Simulation summary

r2SCAN-L run on As1 In3 Te4 Zn1 (No. 1) finished: computed energy gap = 1.01 eV
HSE06 run on cadmium mercury magnesium sulfide (CdHg2MgS4) (No. 8) finished: computed energy gap = 1.60 eV
LDA run on cadmium carbodiimide (CdCN2) (No. 166) finished: computed energy gap = 2.16 eV
HISS run on Nb3Mo5 intermetallic (No. 115) finished: computed energy gap = 0.00 eV
MS2 run on As2 Lu1 O8 Sc1 (No. 82) finished: computed energy gap = 4.35 eV
r2SCAN run on strontium gold phosphide (SrAuP) (No. 194) finished: computed energy gap = 0.00 eV
HISS run on wurtzite gallium(III) antimonide finished: computed energy gap = 0.92 eV [experiment: GaSb (P63mc): band gap 0.84 eV (nanostructure, monochromated valence EELS onset)]
PBEsol run on cesium potassium gold fluoride (CsKAu2F8) (No. 44), in the CsRbAu2F8 lattice finished: computed energy gap = 2.52 eV